Simulation summary

Cu2HgGeSSe3 (space group Cm), (010) surface, 8.0 Å film
functional: LDA
VBM depth below vacuum: 5.59 eV

Ag2CuAl4 (space group No. 44)
functional: HSE
N(E) within ~0.2 eV of E_F: 0.300 states/eV per atom

VNbO4 (space group No. 13), N dopant on an O site (next to 2 Nb and 1 V), 1 in every 16 substituted
functional: GGA-PBEsol
N(E) within ~0.4 eV of E_F: 0.465 states/eV per atom
spin polarisation near the Fermi level: 92.04 %
total spin magnetic moment of the cell: 7 μB
max. atomic spin moment m_s: 1.385 μB

Ta3Nb4CN6 (space group No. 107), Sb dopant on a Nb site (site 3 of 4), 12.5% Sb-doped
functional: r²SCAN
unit cell dimension a: 3.096 Å
cell length c: 32.36 Å
avg. dopant–NN distance (6 neighbors): 2.385 Å
per-atom volume change ΔV/V_0: 2.568 %

Ir2NiGa (space group No. 225)
functional: r²SCAN
N(E) within ~0.4 eV of E_F: 0.648 states/eV per atom
spin polarisation near the Fermi level: -54.15 %
max. atomic spin moment m_s: 1.072 μB

ScCu4Al (space group No. 216), Zn dopant on an Al site, 1 in every 4 substituted
functional: r²SCAN
N(E) within ~0.4 eV of E_F: 0.334 states/eV per atom

Nb4Ni (space group No. 69), (010) surface, film 8.6 angstroms in thickness
functional: GGA-PBEsol
N(E) within ~0.2 eV of E_F: 1.122 states/eV per atom

Zr4AlIn (space group No. 38)
functional: GGA-PBEsol
volume: 20.8 A^3/atom

Hf4C3 (space group No. 166), (11-20) surface, film 4.9 angstroms in thickness
functional: LDA
N(E) within ~0.2 eV of E_F: 0.637 states/eV per atom

MgTaPt2 (space group No. 123)
functional: HSE
calculated bandgap: 0.00 eV

Rb2KTaNb2O9 (space group P3m1)
functional: GGA-PBEsol
E_f: -2.60 eV per atom

GaP (space group No. 136)
functional: r²SCAN
E_f: -0.43 eV per atom
experimental value: GaP (F-43m): formation enthalpy = -101 kJ/mol

GeSe (space group R-3m)
functional: r²SCAN+rVV10
E_f: -0.24 eV per atom
experimental value: GeSe (Pnma): formation enthalpy = -50.3 kJ/mol (298.15 K)

Fe5As (space group No. 65), (010) surface, film 5.9 angstroms in thickness
functional: GGA-PBEsol
surface energy per unit area: 3.14 J/m²

BaNb2O6 (space group Pbam)
functional: HSE
calculated bandgap: 4.13 eV
experimental value: BaNb2O6 (C2221): band gap = 3.77 eV (powder, diffuse reflectance)

WMo2Al (space group No. 131)
functional: HSE
incompressibility: 257 GPa